CaH4As2O8 in P-1 by r2SCAN+rVV10 -> theoretical density 3.37 g/cm^3, signed distance to the hull of all other phases (positive above) 30 meV per atom, cohesive energy Ec 4.29 eV per atom
tetragonal Mn3Si in I4/mmm, No. 139 by r²SCAN -> V/N 12.0 Å^3/atom [observed: Mn3Si (Fm-3m): volume 11.67 Å³/atom (diffraction)]